DFT results

DFT (LDA) predicts that a sheet of ScTeI (Pmmn) (1 layer) has a hole conductivity effective mass (directional harmonic mean) of 0.222 m_0.
DFT-r2SCAN predicts that a substitutional vanadium impurity at the niobium site in MnNbPd2 (P4/mmm, #123) (1 out of 8) (remark: doubtful) has an a-axis length of 3.918 Å, a c-axis lattice parameter of 3.941 Å, a mean dopant-site bond length (CN = 12) of 2.757 Å and a per-atom volume change ΔV/V_0 of -0.481 %.
DFT-r2SCAN predicts that GeMn2SiY (I4mm, #107) has a net magnetic moment μ of 0.87 Bohr magnetons per atom.
r2SCAN+D3(BJ) gives NbS6V2 (Cm, #8) an E_form of -1.17 eV per atom.
r2SCAN-L gives a substitutional hafnium impurity at the cobalt site (Hf_Co) in Co3Si (P6_3/mmc, #194) (1 out of 18) (remark: doubtful: it includes the strain energy of another functional's geometry) a ΔE_sub of 0.10 eV.
DFT (LDA) predicts that Co6AlAgCu6 (Pm) has a net magnetic moment μ of 0.65 Bohr magnetons per atom.
MVS gives CaLa3Te4 (Cmmm, #65) a density of states within about 0.4 eV of the Fermi energy of 0.585 states/eV per atom.
r2SCAN+D3(BJ) gives the neutral selenium vacancy (V_Se) (site 2 of 2) in In2SeTe (P3m1, #156) (32 atoms/cell) a mean outward relaxation of the nearest neighbours around the defect of -0.222 Å and a max. displacement of host atoms of 0.223 Å.
PET-OMat-S (machine-learned potential) gives AlCuLa2Pd5 (Cm, #8) an E_form of -0.75 eV per atom.
BEEF-vdW predicts that a substitutional tellurium impurity at the selenium site (Te_Se) (site 2 of 2) in Ba4BrISe2 (P2/m, #10) (1 out of 8) (remark: doubtful: it includes the strain energy of another functional's geometry) has a ΔE_sub of 0.72 eV.
DFT-HSE06 gives the (100) surface of LaAuAgGe2 (I-4m2) (4.4 Å film) (remark: doubtful: it includes the strain energy of another functional's geometry) a surface energy γ of 1.06 J m⁻².
AM05 predicts that O substituting for N in ScHfN2 (P63/mmc) (1 in 16) has a density of states within about 0.4 eV of the Fermi energy of 0.289 states/eV per atom.
DFT-PBEsol gives AsGeNi5 (P4/mmm, #123) a density of states within about 0.4 eV of the Fermi energy of 0.543 states/eV per atom.
DFT-PBEsol predicts that V2Se3 (P21/m) has a density of states within about 0.4 eV of the Fermi energy of 0.707 states/eV per atom.
DFT-r2SCAN gives BaSr3Po4 (Pm-3m) a volume of 42.0 Å3/atom.
r2SCAN+rVV10 predicts that the (10-10) surface plane of RhYZn (P-62m, #189) (12.2-Å-thick slab) has a surface energy γ of 1.66 J m⁻².
HSEsol gives a (100) film of CsAgBr2 (about 10 Å thick, with Cu for the outermost Ag) a computed lowest direct bandgap of 3.576 eV.
DFT-PBEsol predicts that AgRh2Zn3 (Cmmm, #65) has a computed band gap of 0.00 eV.
DFT-PBEsol predicts that a substitutional tellurium impurity at the sulfur site (Te_S) (site 1 of 4) in AgHgPS4 (Pc, #7) (1 out of 16) has a computed largest gap near E_F of 1.243 eV and a computed energy separation between the highest filled and lowest empty states of 1.243 eV. Measurements on undoped AgHgPS4 (Pc) find a band gap of 2.63 eV (optical band gap).
DFT-HSE06 predicts that the (10-10) surface of Y3IrPd2Al3 (P-62m) (12.1 Å film) (remark: doubtful: it includes the strain energy of another functional's geometry) has a surface energy γ of 1.33 J m⁻².
DFT-HSE06 gives NbVC (C2/m) a density of states within about 0.2 eV of the Fermi energy of 0.252 states/eV per atom.
SCAN+rVV10 predicts that P substituting for Se (site 3 of 4) in In8Te3Se4S (P3m1) (1 in 12) (remark: doubtful: it includes the strain energy of another functional's geometry) has a ΔE_sub of 1.65 eV.
DFT-PBEsol predicts that S substituting for B (7-fold site) in α-B (R-3m) (8.33% S) has a total spin magnetic moment of the cell of 0.935 μB and a largest local spin magnetic moment μ_spin of 0.265 μB.
DFT-r2SCAN gives PtCu6 (R-3m) an E_form of -0.05 eV per atom.
WC predicts that the (10-10) surface plane of Al3Co2Ti3 (P-62m, #189) (11.6-Å-thick slab) has a density of states within about 0.2 eV of the Fermi energy of 0.792 states/eV per atom.
HSEsol gives the (010) surface plane of As2InK2Li (Cmce, #64) (7.8-Å-thick slab) a computed lowest direct bandgap of 1.011 eV.
AM05 predicts that the (11-20) surface plane of CoFeLa2O6 (R-3, #148) (10.9-Å-thick slab) has a net magnetic moment μ of 0.56 Bohr magnetons per atom.
N12 predicts that a substitutional silver impurity at the gold site (Ag_Au) in Au2Ti (I4/mmm, #139) (1 out of 18) (remark: doubtful: it includes the strain energy of another functional's geometry) has a ΔE_sub of 0.60 eV.
DFT (LDA) gives the (110) surface plane of Al5Co4Ni (P4/mmm, #123) (6.0-Å-thick slab) (remark: doubtful: it includes the strain energy of another functional's geometry) a surface energy γ of 2.45 J m⁻².
DFT-PBEsol gives a substitutional hafnium impurity at the gadolinium site (Hf_Gd) in cubic Laves phase GdIr2 (1 out of 8) a density of states within about 0.4 eV of the Fermi energy of 0.784 states/eV per atom, a near-E_F spin polarization of -3.15 %, a total spin magnetic moment of the cell of 49.17 μB and a largest local spin magnetic moment μ_spin of 7.016 μB.
r2SCAN+D3(BJ) gives a neutral Ge vacancy in Si4C3Ge (Amm2) (32-atom cell, from the pure elements) (remark: doubtful: it includes the strain energy of another functional's geometry) a formation energy of -0.74 eV.
DFT-r2SCAN predicts that a substitutional antimony impurity at the sulfur site (Sb_S) in BaLa2S4 (I-42d, #122) (1 out of 16) has a ΔE_sub of 3.65 eV.